With optB88-vdW, we obtain for PtSTe (R3m, no. 160) (remark: doubtful) a density of states within about 0.2 eV of the Fermi energy of 0.633 states/eV per atom.
Calculations on ordered Ge0.25Si0.75C (P3m1, no. 156) (-1.5% (0001) biaxial strain) with GFN1-xTB (tight binding) yield a V/N of 11.3 Å3/atom.
With PET-OMat-S (machine-learned potential), we obtain for Ga2CS (R3m, no. 160) a G_VRH of 52.75 GPa, a VRH Young's modulus of 130.0 GPa, a C11 of 196.2 GPa, a C12 of 52.21 GPa, a C13 of 29.36 GPa and a C33 of 131.9 GPa.
Calculations on Ge2BiSbTe5 (R3m, no. 160) with optB88-vdW yield a softest optical mode frequency at q = 0 (negative if unstable) of 22.48 1/cm.
Calculations on ordered GaTe0.5Se0.5 (P-3m1, no. 164) (+3.6% (0001) biaxial strain) with PET-OMAD-S+D3(BJ) (machine-learned potential) (remark: without LO-TO splitting) yield a highest phonon wavenumber at q = 0 (without LO–TO splitting) of 282 1/cm.
Calculations on calcite-type NaNO3 (at 8 GPa) with LDA (remark: doubtful) yield a harmonic mean of the directional hole effective masses of 6.512 m_0.
Calculations on m-Li2ZrO3 (-3% (001) biaxial strain) with PBE yield a distance from lithium to the furthest atom in its first coordination sphere of 2.321 Å and a strain perpendicular to the (001) plane of 1.228 %.
Experimentally, unstrained NiZn (P4/mmm) has a volume of 12.19 Å³/atom (diffraction). Calculations on L10 NiZn (-0.8% (001) biaxial strain) with PET-OMAD-S (machine-learned potential) yield a V/N of 11.4 Å3/atom.
With PBE, we obtain for TiNbRu2 (P4/mmm, no. 123) a computed bandgap of 0.00 eV.
Calculations on ordered BeSe0.75S0.25 (P-43m, no. 215) (-2% (111) biaxial strain) with PBE yield a strain-induced change in total energy of 8.393 meV/atom and an average in-plane stress (σxx + σyy)/2 (tensile > 0) of -4.139 GPa.
With PBEsol, we obtain for Fe2Co5Ni (P4/mmm, no. 123) (under uniaxial strain of +2% in the [001] direction, other dimensions fixed) a computed bandgap of 0.00 eV.
Calculations on 4H-Ge (-4.5% (0001) biaxial strain) with rSCAN yield a strain-induced change in total energy of 60.20 meV/atom and an average in-plane stress (σxx + σyy)/2 (tensile > 0) of -10.11 GPa.
Calculations on HgZnNCl (P3m1) with PBE+D3(BJ) yield a density of 6.190 g cm⁻³, an average nearest-neighbor distance of 2.140 Å, a cell parameter a of 3.810 Å, a lattice parameter c of 6.731 Å and a mean distance d_avg of the 3 nearest atoms from the Hg site of 2.231 Å.
Calculations on LaIn2Sn (P4/mmm, no. 123) (using the LaSnPb2 cell parameters) with PET-MAD-S 1.6 (machine-learned potential) yield an incompressibility of 32 GPa.
Calculations on WTi2ReS8 (P-6m2, no. 187) (+0.8% (0001) biaxial strain) with PBE+D3(BJ) yield a computed bandgap of 0.00 eV.
With LDA, we obtain for Si3Ge2Sn (P3m1, no. 156) (+3.6% (0001) biaxial strain) (remark: without LO-TO splitting) a highest phonon wavenumber at q = 0 (without LO–TO splitting) of 412 1/cm.